{"formula": "NiCu2", "sg": "Immm", "case": "(100) surface, 3.7 Å film", "xc": "DFT-r2SCAN", "work function Φ [eV]": 4.4}
{"formula": "tetragonal GeLaSi(100)", "sg": "I-4m2", "case": "4.3 Å film", "xc": "DFT-PBE", "work function Φ [eV]": 3.0}
{"formula": "orthorhombic NbW2(010)", "sg": "Cmmm", "case": "6.8 Å film", "xc": "DFT-PBE", "work function Φ [eV]": 4.7}
{"formula": "orthorhombic CoNiPt(010)", "sg": "Imm2", "case": "5.4 Å film", "xc": "DFT-PBEsol", "work function Φ [eV]": 5.0}
{"formula": "cubic MnS2 (manganese disulphide)", "sg": "Pa-3", "case": "(001) surface plane, 10.9 Å film", "xc": "DFT-r2SCAN", "work function Φ [eV]": 4.6}
{"formula": "Ru (ruthenium metal)", "case": "(0001) slab, about 9 Å thick, with Pt for the outermost Ru", "xc": "DFT-r2SCAN", "work function Φ [eV]": 5.4}
{"formula": "VGeSi", "sg": "F222", "case": "(110) surface, 6.1 Å film", "xc": "DFT-PBE", "work function Φ [eV]": 4.5}
{"formula": "TiSi", "sg": "Cmmm", "case": "(100) surface, 9.0 Å film", "xc": "r2SCAN+rVV10", "work function Φ [eV]": 4.0}
{"formula": "rhombohedral PbTh(11-20)", "sg": "R-3m", "case": "7.0 Å film", "xc": "DFT-PBEsol", "work function Φ [eV]": 3.3}
{"formula": "Ag3Au", "case": "(0001) slab, about 9 Å thick", "xc": "DFT-PBE", "work function Φ [eV]": 4.5}
{"formula": "CuSnO2", "sg": "P4mm", "case": "sheet, 3 layers", "xc": "DFT-PBEsol", "remark": "doubtful", "work function Φ [eV]": 5.3}
{"formula": "D019 Co3Nb(0001)", "case": "6.2 Å film", "xc": "rSCAN", "work function Φ [eV]": 5.1}
{"formula": "NiCrO4", "sg": "C2/m", "case": "sheet, 2 layers", "xc": "PBE+D3(BJ)", "work function Φ [eV]": 7.3}
{"formula": "HfTiSi2", "sg": "Pmc21", "case": "(010) surface, 10.2 Å film", "xc": "DFT-PBEsol", "work function Φ [eV]": 4.0}
{"formula": "Fe3CoPtNi", "sg": "Amm2", "case": "(010) surface, 3.7 Å film", "xc": "DFT-r2SCAN", "work function Φ [eV]": 4.7}
{"formula": "trigonal Cu5Pt(10-10)", "sg": "P-3m1", "case": "4.5 Å film", "xc": "DFT-PBEsol", "work function Φ [eV]": 4.8}
{"formula": "orthorhombic Ge4NbTi(110)", "sg": "F222", "case": "6.5 Å film", "xc": "DFT-PBEsol", "work function Φ [eV]": 4.4}
{"formula": "ordered Sn0.5Ge0.5BiSbSe4", "case": "freestanding sheet", "xc": "DFT (LDA)", "remark": "doubtful", "work function Φ [eV]": 5.6}
{"formula": "IrGe", "case": "(001) film, about 9 Å thick", "xc": "rSCAN", "work function Φ [eV]": 4.7}
{"formula": "tetragonal NiPtSi2(110)", "sg": "P4mm", "case": "4.6 Å film", "xc": "DFT (LDA)", "work function Φ [eV]": 5.2}
{"formula": "hcp Y", "sg": "P63/mmc", "case": "(10-10) surface, 12.5 Å film", "xc": "DFT-r2SCAN", "work function Φ [eV]": 3.4, "lab value": "Y (hcp, P63/mmc): work function 3.1 eV (polycrystal)"}
{"formula": "orthorhombic VW3(010)", "sg": "Cmmm", "case": "8.9 Å film", "xc": "DFT-r2SCAN", "work function Φ [eV]": 4.8}
{"formula": "rhombohedral AgHg2InY4(11-20)", "sg": "R-3m", "case": "10.3 Å film", "xc": "r2SCAN+rVV10", "work function Φ [eV]": 3.7}
{"formula": "WMoGeSi3", "sg": "Amm2", "case": "(010) surface, 4.6 Å film", "xc": "AM05", "work function Φ [eV]": 4.3}
{"formula": "TaN (tantalum mononitride)", "case": "(11-20) slab, about 9 Å thick, with W for the outermost Ta", "xc": "DFT-PBEsol", "work function Φ [eV]": 4.8}
{"formula": "wilkmanite (trinickel tetraselenide)", "sg": "C2/m", "case": "(001) surface plane, 10.5 Å film", "xc": "BLYP", "work function Φ [eV]": 4.8}
{"formula": "monoclinic GeNiPtSi(010)", "sg": "P2_1/m", "case": "3.6 Å film", "xc": "DFT-PBE", "work function Φ [eV]": 4.5}
{"formula": "orthorhombic W2C (tungsten semicarbide)", "sg": "Pbcn", "case": "(010) surface plane, 12.1 Å film", "xc": "DFT-r2SCAN", "work function Φ [eV]": 4.4, "lab value": "W2C (phase not stated): work function 3.8 eV"}
{"formula": "Ti2Ni2In", "sg": "P42/mnm", "case": "(100) surface, 3.4 Å film", "xc": "DFT-PBEsol", "work function Φ [eV]": 4.0}
{"formula": "B2 NiAl", "sg": "Pm-3m", "case": "(110) surface, 6.1 Å film", "xc": "revPBE", "work function Φ [eV]": 4.6, "lab value": "work function 4.81 eV (CsCl structure (B2), (110) face, photoemission low-energy cutoff)"}
{"formula": "NiPt2", "case": "(0001) slab, about 13 Å thick ({111} on the underlying cubic axes)", "xc": "DFT (LDA)", "work function Φ [eV]": 5.9}
{"formula": "tetragonal ordered In0.5Ga0.5Se(110)", "sg": "P4/mmm", "case": "11.5 Å film", "xc": "DFT-PBE", "work function Φ [eV]": 4.6}